Calculated properties

Q: What does PBEsol give for Ti2LuCsO6 (space group No. 38)?
A: The heat of formation is -2.96 eV/atom.

Task: estimate the PBE result for NaCaLaCl6 (space group P312).
Answer: density 2.593 g/cm³, mean distance to the closest neighbouring atom 2.797 Å, unit cell dimension a 7.043 Å, c-axis length 6.181 Å and average distance from the Cl site to its 3 nearest neighbors 2.810 Å

Q: What does PBEsol give for EuCdZnP2 (space group P3m1) (+1.5% biaxial strain in the (11-20) plane)?
A: The magnetic moment per atom is 1.40 μB/atom.

Task: estimate the revTPSS result for InTlMg10 (space group No. 5).
Answer: electronic density of states near the Fermi level (within about 0.4 eV) 0.393 states/eV per atom

Task: estimate the MACE-MPA-0+D3(BJ) (machine-learned potential) result for Zr5SiN8 (space group No. 166).
Answer: single-crystal elastic constant C44 48.99 GPa, νH 0.346, longitudinal wave velocity of the polycrystalline aggregate 7.008 km s⁻¹, polycrystalline transverse sound velocity 3.397 km s⁻¹ and Debye temperature from elastic constants 488.6 K

In the lab, KBr (NaCl structure, Fm-3m) shows a band gap of 7.5 eV (approximate value).
Q: What does GW (G₀W₀@PBE) give for potassium bromide (space group No. 221)?
A: The computed band gap is 6.50 eV.

In the lab, HfC (Fm-3m) shows a formation enthalpy of -230.3 kJ/mol (B1, 298 K).
Task: estimate the r2SCAN result for rock-salt hafnium(IV) carbide.
Answer: heat of formation -1.18 eV/atom

Q: What does r²SCAN+D3(BJ) give for W4S3Se4Te (space group No. 8) (-1.6% uniaxial strain along [010])?
A: The longest Te–X distance (X = first-shell neighbor) is 2.704 Å and the strain averaged over the two transverse directions is 0.281 %.

Q: What does PET-OMat-S (machine-learned potential) give for Y6ScInN8 (space group C2/m) (+2% biaxial strain in the (001) plane)?
A: The V/N is 14.5 Å³ per atom.

Experiment gives unstrained GeS (orthorhombic, Pnma) a band gap of 1.74 eV (4.2 K).
Q: What does LDA give for alpha-germanium(II) sulfide (+1.2% biaxial strain in the (100) plane)?
A: The computed band gap is 0.90 eV.

Q: What does WC give for Ag2AlGaS4 (space group I-4)?
A: The directionally averaged hole effective mass (harmonic mean) is 0.575 m0.

When unstrained WN (P-6m2) is measured, the volume is 10.23 Å³/atom (diffraction).
Task: estimate the PBE result for δ-tungsten mononitride (-1% biaxial strain in the (11-20) plane).
Answer: V/N 10.2 Å³ per atom

Task: estimate the AM05 result for AgCuCl2 (space group No. 115).
Answer: directionally averaged hole effective mass (harmonic mean) 0.686 m0

Q: What does PET-OMAD-S (machine-learned potential) give for V3Ga3N8 (space group No. 174)?
A: The K0 is 157 GPa.

Task: estimate the LDA result for AlInN2 (space group No. 8) (+3% uniaxial strain along [100]) (remark: doubtful).
Answer: directionally averaged hole effective mass (harmonic mean) 0.487 m0

Measurements on unstrained NbKSe2 (P63/mmc) find a = 3.48, c = 17.04 Å (diffraction).
Q: What does PBE give for NbKSe2 (space group No. 194) (-2% biaxial strain in the (0001) plane)?
A: The unit cell dimension a is 3.553 Å, the c-axis length is 16.51 Å, the density is 5.336 g/cm³, the mean distance to the closest neighbouring atom is 2.777 Å, the shortest Se–X distance (X in the first shell) is 2.630 Å and the longest Se–X distance (X = first-shell neighbor) is 2.630 Å.

Task: estimate the PBEsol result for trigonal tellurium (space group No. 152) (-1.5% biaxial strain in the (10-10) plane).
Answer: E(ε) − E(0) 3.094 meV atom⁻¹ and mean in-plane normal stress in the tension-positive convention -0.998 GPa

Task: estimate the LDA result for MnLi2O2 (space group No. 164) (+1.5% uniaxial strain along [0001]).
Answer: magnetic moment per atom 1.00 μB/atom

Q: What does PBE give for AlSc2GaB2N6 (space group No. 8) (+1% uniaxial strain along [100])?
A: The longest Sc–X distance (X = first-shell neighbor) is 2.590 Å and the strain averaged over the two transverse directions is -0.244 %.

Task: estimate the PW91+U result for MnKI3 (space group No. 194).
Answer: magnetic moment per atom 0.00 μB/atom

When SiO2 (P42/mnm) is measured, the optical gap is 8.75 eV (single crystal, 290 K, optical absorption threshold).
Q: What does PBE give for low quartz (silicon(IV) oxide)?
A: The computed direct band gap is 6.126 eV.

In the lab, NaH2N (Fddd) at ambient pressure shows a volume of 11.79 Å³/atom (diffraction).
Q: What does r2SCAN give for NaH2N (space group No. 82) (at 2 GPa)?
A: The V/N is 10.9 Å³ per atom.

Task: estimate the rev-vdW-DF2 result for MoNbSe3Te (space group No. 156) (-1% biaxial strain in the (0001) plane).
Answer: V/N 22.1 Å³ per atom

Task: estimate the MACE-MPA-0 (machine-learned potential) result for TiZrPbSrO6 (space group No. 99) (+1.5% uniaxial strain along [001]).
Answer: V/N 14.0 Å³ per atom

Q: What does PBE give for Be8Mn4Pd (space group I4/mmm)?
A: The highest spin moment of any atom is 0.000 μB.

Task: estimate the PBEsol result for Nb2CN (space group P4/mmm) (-1% biaxial strain in the (001) plane).
Answer: V/N 10.5 Å³ per atom

Task: estimate the TPSS result for Pb2SSe (space group No. 123) (+3% uniaxial strain along [001]) (remark: without LO-TO splitting).
Answer: top zone-centre optical mode 87 cm⁻¹

Q: What does r2SCAN give for Mo3W (space group No. 10) (-1.2% uniaxial strain along [001])?
A: The longest W–X distance (X = first-shell neighbor) is 2.746 Å and the strain averaged over the two transverse directions is 0.351 %.

Q: What does PBEsol give for ZnAu2O4 (space group No. 141) (remark: without LO-TO splitting)?
A: The top zone-centre optical mode is 700 cm⁻¹.

Task: estimate the GW (G₀W₀@PBE) result for RbCs2I3 (space group No. 139) (+3% uniaxial strain along [001]).
Answer: computed direct band gap 6.047 eV

Task: estimate the PBE+D3(BJ) result for SnSeS (space group No. 1) (+0.5% biaxial strain in the (001) plane).
Answer: unit cell dimension a 6.532 Å, b lattice parameter 6.533 Å, c-axis length 6.988 Å, density 5.253 g/cm³, mean distance to the closest neighbouring atom 2.631 Å and shortest Se–X distance (X in the first shell) 2.704 Å

Q: What does LDA give for BaSiCO (space group No. 156) (on the lattice of EuSiCO)?
A: The electronic density of states near the Fermi level (within about 0.2 eV) is 0.915 states/eV per atom.